{"formula": "tetragonal Ti2Ag", "sg": "I4/mmm, tetragonal", "xc": "r2SCAN", "density of states within about 0.2 eV of the Fermi level [states/eV per atom]": 0.613, "mean Fermi velocity [10⁵ m/s]": 3.801}
{"formula": "(100) monoclinic LiAg3Cl4 surface", "sg": "C2/m, monoclinic", "case": "6.4 Å thick film", "xc": "PBE", "surface energy [J/m2]": 0.2}
{"formula": "triclinic LaMnFeIr2As12", "sg": "P-1, triclinic", "xc": "r2SCAN", "remark": "doubtful: it includes the strain energy of another functional's geometry", "energy of mixing from LaMn2Ir2As12 and LaFe2Ir2As12 in the C2/m structure [meV/atom]": -21.24}
{"formula": "WO3", "sg": "P4/nmm", "case": "neutral W vacancy, 32-atom cell, W-rich", "xc": "RPBE", "remark": "doubtful: it includes the strain energy of another functional's geometry", "formation energy [eV]": 18.0}
{"formula": "orthorhombic GaPO4 (gallium phosphate)", "sg": "C2221, orthorhombic", "case": "(110) facet, 9.9 Å thick film", "xc": "PBEsol", "calculated band gap [eV]": 3.9, "observed": "bulk GaPO4 (P3121): band gap 7.1 eV"}
{"formula": "eta-AuSn4", "sg": "Ccce", "case": "(110) surface, 11.6 Å film", "xc": "PBE", "remark": "doubtful", "density of states within about 0.2 eV of the Fermi level [states/eV per atom]": 0.466}
{"formula": "trigonal K2Pb2PSb", "sg": "P3m1, trigonal", "case": "germanium incorporated on the phosphorus sublattice (Ge(P)), sublattice concentration 1/4", "xc": "PBE", "lattice constant a [Å]": 4.474, "lattice constant c [Å]": 12.60, "mean distance from the doped site to its 3 nearest neighbours [Å]": 2.881, "change in volume per atom [%]": 0.914}
{"formula": "monoclinic ScGa2AlN4", "sg": "P2/m, monoclinic", "xc": "PBEsol", "mean distance from Ga to its 6 nearest neighbours [Å]": 2.125}
{"formula": "(110) tetragonal silicon disulfide surface", "sg": "I-42d, tetragonal", "case": "11.4 Å thick film", "xc": "PBE", "mean distance to the nearest neighbour [Å]": 2.108, "distance between the film's outermost nuclei [Å]": 11.89, "shortest distance between two atoms [Å]": 1.955}
{"formula": "(110) cubic boron arsenide surface", "case": "10.2 Å thick film", "xc": "PBE", "ionization energy [eV]": 5.1}
{"formula": "monoclinic Mg2InAl3O8", "sg": "Cm, monoclinic", "xc": "PBE", "mean electron effective mass [m_e]": 0.33}
{"formula": "orthorhombic MgCdB4H16", "sg": "Cmm2, orthorhombic", "xc": "r2SCAN", "formation energy [eV/atom]": -0.1}
{"formula": "(001) tetragonal Ti3CN2 surface", "sg": "I4/mmm, tetragonal", "case": "12.7 Å thick film", "xc": "RPBE", "remark": "doubtful: it includes the strain energy of another functional's geometry", "surface energy [J/m2]": 0.8}
{"formula": "(110) bcc tungsten surface", "case": "8.9 Å thick film", "xc": "RPBE", "remark": "doubtful: it includes the strain energy of another functional's geometry", "surface energy [J/m2]": 3.0, "observed": "W (bcc, Im-3m): mean surface energy 2.8 J/m²"}
{"formula": "TiTaSi2", "sg": "Immm", "case": "neutral Ta-on-Ti antisite, under +1% of biaxial strain in the (010) plane (on the ordered crystal's own axes), 32-atom cell, from the pure elements", "xc": "PBE", "formation energy [eV]": 0.7}
{"formula": "(111) cubic palladium diselenide surface", "case": "3.7 Å thick film", "xc": "r2SCAN", "remark": "doubtful: it includes the strain energy of another functional's geometry", "surface energy [J/m2]": 0.5}
{"formula": "CoPtGeSi", "sg": "Pmn21", "xc": "PBEsol", "volume [Å³/atom]": 14}
{"formula": "chalcopyrite LiInTe2", "sg": "I-42d", "case": "Sn substituting for In, 1 in 8", "xc": "PBE", "remark": "doubtful", "net spin moment of the cell [μB]": 0.076, "largest spin moment on one atom [μB]": 0.013}
{"formula": "W3Ge2Si4", "sg": "C2/m", "case": "(100) surface, 12.0 Å film", "xc": "PET-OMat-S (machine-learned potential)", "surface energy [J/m2]": 1.8}
{"formula": "(11-20) rhombohedral Hg5SSe2Te2 surface", "sg": "R3m, rhombohedral", "case": "4.5 Å thick film", "xc": "PBE", "mean distance to the nearest neighbour [Å]": 2.630, "distance between the film's outermost nuclei [Å]": 3.055, "shortest distance between two atoms [Å]": 2.500}
{"formula": "(001) rock-salt titanium nitride surface", "case": "6.3 Å thick film", "xc": "AM05", "work function [eV]": 2.8, "observed": "TiN (Fm-3m): work function 3.74 eV (approximate value)"}
{"formula": "(100) orthorhombic InGaAlSb3 surface", "sg": "Imm2, orthorhombic", "case": "11.1 Å thick film", "xc": "PBE", "ionization energy [eV]": 4.5}
{"formula": "trigonal Ga4TeSe3", "sg": "P3m1, trigonal", "case": "neutral tellurium vacancy (V(Te)), relative to the pure elements, supercell of 32 atoms", "xc": "PBE+D3(BJ)", "formation energy [eV]": 1.9}
{"formula": "LaYO3", "sg": "P-3m1", "xc": "MACE-MPA-0 (machine-learned potential)", "formation energy [eV/atom]": -3.6}